Crystal	Space group	System	Method	Remark	Result	lab value
AlZr<sub>2</sub>Au<sub>3</sub>	P4/mmm, No. 123	-	GGA-PBEsol	doubtful	N(E) within ~0.2 eV of E<sub>F</sub> 0.724 states/eV per atom; bare c-axis plasma frequency ω<sub>p</sub>,c 4.831 eV; ρ<sub>0λ</sub> along c 15.18 10⁻¹⁶ Ω m²	-
ordered Ge<sub>0.2</sub>Si<sub>0.8</sub>C	I-4, No. 82	-	r²SCAN	-	orientationally averaged effective hole mass (harmonic average) 0.455 m0	-
Sc<sub>4</sub>GeO<sub>8</sub>	C2/m, No. 12	-	r²SCAN	-	ε<sub>s</sub> 14.9	-
Ag4SnSb	P4mm	-	HISS	-	cell volume per atom 20.9 Å³ per atom	-
1T-tantalum(IV) telluride	P-3m1, No. 164	-	LDA+SOC	-	cell volume per atom 25.2 Å³ per atom	TaTe2 (C2/m): volume 26.32 Å³/atom (diffraction)
YCu<sub>3</sub>P<sub>2</sub>	P-3m1, No. 164	-	PET-OMAD-S (machine-learned potential)	-	formation energy from the elements -0.62 eV atom⁻¹	-
Al<sub>2</sub>CO (aluminium monoxycarbide)	I-42d, No. 122	-	GGA-PBEsol	without LO-TO splitting	highest Γ-point phonon frequency 807 cm^-1	-
CrGe<sub>2</sub>	I4/mmm, No. 139	keeping the CrSi<sub>2</sub> lattice	r²SCAN	-	N(E) within ~0.2 eV of E<sub>F</sub> 0.106 states/eV per atom	-
Y2LuF3Br6	C2/m	-	vdW-DF	-	CBM effective mass 0.85 m0	-
CuPtSn<sub>8</sub>	C222, No. 21	-	GGA-PBEsol	-	wavenumber of the lowest-lying optical phonon at the Brillouin zone centre (negative if imaginary) 39.23 cm^-1	-
Ta3Rh5	Amm2	-	HSE12	-	cell volume per atom 15.0 Å³ per atom	-
InGa<sub>3</sub>PSb<sub>3</sub>	P3m1, No. 156	-	GGA-PBEsol	-	K<sub>0</sub> 52 GPa	-
Zn2CdSe2Te	Cmc21	-	GGA-PBEsol	-	formation energy from the elements -0.54 eV atom⁻¹	-
ilmenite-type zinc tin trioxide	R-3, No. 148	-	PET-OMat-S+D3(BJ) (machine-learned potential)	-	cell volume per atom 11.7 Å³ per atom	-
Cs<sub>2</sub>CaZn<sub>2</sub>Se<sub>3</sub>S	Cm, No. 8	-	HSE	-	theoretical bandgap 2.95 eV	-
RhPd	P-6m2, No. 187	keeping the PtPd lattice	TM	-	N(E) within ~0.2 eV of E<sub>F</sub> 1.726 states/eV per atom; Fermi velocity averaged over the Fermi surface 2.936 10⁵ m/s; spin polarization near E<sub>F</sub> -15.23 %; maximum atom-resolved spin moment 0.719 Bohr magnetons	-
In<sub>5</sub>GaAs<sub>3</sub>PSb<sub>2</sub>	P1, No. 1	(010) biaxial strain, ε = -2.4%	r²SCAN	without LO-TO splitting	highest Γ-point phonon frequency 314 cm^-1	-
NaBaP	P4/nmm, No. 129	-	B3PW91	-	theoretical direct gap E<sub>g</sub>,dir 1.682 eV	-
LaYRu2Co2B4	C222	-	optPBE-vdW	-	theoretical bandgap 0.00 eV	-
PtLi<sub>2</sub>Cu<sub>4</sub>	I4/mmm, No. 139	-	r²SCAN	-	theoretical bandgap 0.00 eV	-
LaRh<sub>2</sub>ZnIn<sub>2</sub>	Cccm, No. 66	-	PET-OMat-S (machine-learned potential)	-	formation energy from the elements -0.47 eV atom⁻¹	-
AgCu<sub>6</sub>Ge	P-6m2, No. 187	-	GGA-PBEsol	without LO-TO splitting	highest Γ-point phonon frequency 243 cm^-1	-
HfTe	P63mc	-	RPA@r²SCAN	-	relative energy E<sub>rel</sub> (reference: P-6m2 structure) 523.0 meV/atom	-
CaMg<sub>2</sub>Se<sub>3</sub>	Immm, No. 71	-	SCAN+rVV10	-	orientationally averaged effective hole mass (harmonic average) 0.439 m0	-